Calculations on Li₂TaNbO₆ [R3] with DFT-PBEsol yield a hole eff. mass (directional harmonic avg.) of 2.086 m0.

With DFT-PBEsol, we obtain for GeHfO₄ [P2₁/m] (uniaxial strain ε = -1.5% along [100]) (remark: doubtful) a hole eff. mass (directional harmonic avg.) of 5.115 m0.

With PBE+D3(BJ), we obtain for ScAlSe₂Te [R3m] a hole eff. mass (directional harmonic avg.) of 0.396 m0.

Calculations on Mg2SnSiO6 [R3] with DFT-PBEsol yield a hole eff. mass (directional harmonic avg.) of 2.035 m0.

When unstrained SiC (α, P63mc) is measured, the hole mass is 1 m_e (weighted average). Calculations on 8H-SiC [P63mc] (+1.5% biaxial strain in the (0001) plane) with GFN1-xTB (tight binding) yield a hole eff. mass (directional harmonic avg.) of 0.737 m0, a ΔE vs. the undeformed cell of 7.600 meV per atom and a mean in-plane normal stress in the tension-positive convention of 7.019 GPa.

Calculations on ScGa₂AlO₆ [R3] ((0001) biaxial strain, ε∥ = -2.25%, ε⊥ = 0) with DFT (LDA) yield a hole eff. mass (directional harmonic avg.) of 1.965 m0, a ΔE vs. the undeformed cell of 18.71 meV per atom and a mean in-plane normal stress in the tension-positive convention of -14.57 GPa.

With GLLB-SC, we obtain for arsenopyrite-type RuSbS (uniaxial strain ε = +0.75% along [010]) (remark: doubtful) a hole eff. mass (directional harmonic avg.) of 0.612 m0.

Calculations on CdZn₃Se₂Te₂ [Pm] (-2.4% isotropic strain within the (001) plane) with DFT (r2SCAN) (remark: doubtful) yield a hole eff. mass (directional harmonic avg.) of 0.497 m0.

With DFT (r2SCAN), we obtain for GaAl₃N₄ [P4̄m2] (-3.6% isotropic strain within the (110) plane) (remark: doubtful) a hole eff. mass (directional harmonic avg.) of 1.022 m0.

Calculations on Cu₂AlGaO₄ [P3̄m1] with WC (remark: doubtful) yield a hole eff. mass (directional harmonic avg.) of 8.021 m0.

With DFT (LDA), we obtain for BaSrHf2O6 [Imm2] (at 20 GPa) (remark: doubtful) a hole eff. mass (directional harmonic avg.) of 0.783 m0.

Calculations on GeSi₂N₄ [Cc] (-0.75% isotropic strain within the (001) plane) with DFT (LDA) (remark: doubtful) yield a hole eff. mass (directional harmonic avg.) of 1.320 m0.

Calculations on SnZnO₂ [P4mm] with PBE+D3(BJ) (remark: doubtful) yield a hole eff. mass (directional harmonic avg.) of 1.007 m0.

With AM05, we obtain for CrMoO₆ [P2₁/m] a hole eff. mass (directional harmonic avg.) of 1.927 m0.

Calculations on AlBP₂ [Pm] with DFT-PBE yield a hole eff. mass (directional harmonic avg.) of 0.364 m0.

Calculations on WSSe [P6̄m2] (+1% isotropic strain within the (0001) plane) with GFN1-xTB (tight binding) (remark: doubtful) yield a hole eff. mass (directional harmonic avg.) of 1.148 m0.

With DFT-PBE, we obtain for MnB₂ZrO₆ [R3̄] (remark: doubtful) a hole eff. mass (directional harmonic avg.) of 1.852 m0.

With DFT-PBE, we obtain for Sc₃Ga₂AlN₆ [Cm] a hole eff. mass (directional harmonic avg.) of 0.818 m0.

Measurements on InP (F-43m) find a Young's modulus of 86 GPa. Measurements on InP (P63mc) find a hole mass of 0.25 m_e (nanostructure, in the basal plane, magneto-photoluminescence up to 29 T). Measurements on InP (zincblende, F-43m) find a shear modulus of 36.5 GPa (isotropic polycrystal average). With DFT (LDA), we obtain for wurtzite InP [P6₃mc] a hole eff. mass (directional harmonic avg.) of 0.148 m0, a Hill shear modulus of 33.92 GPa, a polycrystalline Young's modulus (Hill) of 87.99 GPa, a single-crystal elastic constant C11 of 121.3 GPa and a single-crystal elastic constant C12 of 53.31 GPa.

Calculations on zircon-type LuVO₄ (uniaxial strain ε = +3% along [001]) with DFT-PBE yield a hole eff. mass (directional harmonic avg.) of 4.367 m0, a ΔE vs. the undeformed cell of 7.977 meV per atom and a uniaxial stress (+ tensile, − compressive) of 6.236 GPa.

With DFT-PBEsol, we obtain for GeSi₄C₅ [P3m1] (at the lattice parameters of SnSi₄C₅) a hole eff. mass (directional harmonic avg.) of 0.514 m0.

With revTPSS, we obtain for Na₂Ti₃Cl₈ [R3m] a hole eff. mass (directional harmonic avg.) of 5.438 m0.

Calculations on Sc2AlN3 [Immm] with DFT (r2SCAN) yield a hole eff. mass (directional harmonic avg.) of 0.418 m0.

With DFT-PBEsol, we obtain for CaPbSn₂O₆ [P4/mmm] (remark: doubtful) a hole eff. mass (directional harmonic avg.) of 1.696 m0.

In the lab, unstrained SnSe (orthorhombic, Pnma) shows a hole mass of 0.15 m_e (density-of-states). With LAK, we obtain for β-SnSe (+1.5% isotropic strain within the (010) plane) a hole eff. mass (directional harmonic avg.) of 0.134 m0.

With DFT-PBE, we obtain for NaLaTi₂O₆ [P4/mmm] (remark: doubtful) a hole eff. mass (directional harmonic avg.) of 1.268 m0.

With DFT-PBE, we obtain for YLiOSe [P3m1] a hole eff. mass (directional harmonic avg.) of 0.605 m0, a Hill shear modulus of 18.78 GPa, a polycrystalline Young's modulus (Hill) of 51.94 GPa, a single-crystal elastic constant C11 of 114.1 GPa and a single-crystal elastic constant C12 of 77.68 GPa.

Calculations on Zr2Br5Cl3 [P1] with DFT (LDA) (remark: doubtful) yield a hole eff. mass (directional harmonic avg.) of 1.286 m0.

Calculations on YSc₂InN₄ [Pmm2] (+2% isotropic strain within the (001) plane) with WC yield a hole eff. mass (directional harmonic avg.) of 0.340 m0.

With DFT-PBE, we obtain for PbAs₂S₄ [Pnma] (uniaxially strained by -2.25% along [001], zero transverse strain) a hole eff. mass (directional harmonic avg.) of 0.816 m0, a ΔE vs. the undeformed cell of 1.606 meV per atom and a uniaxial stress (+ tensile, − compressive) of -0.940 GPa.

With GFN1-xTB (tight binding), we obtain for Mo₄S₇Se [P3m1] (at 4 GPa) (remark: doubtful: it relaxed to a cell whose proportions differ from the given one's by over 8%) a hole eff. mass (directional harmonic avg.) of 0.918 m0.

With DFT (LDA), we obtain for B3P2As [I-4m2] a hole eff. mass (directional harmonic avg.) of 0.265 m0.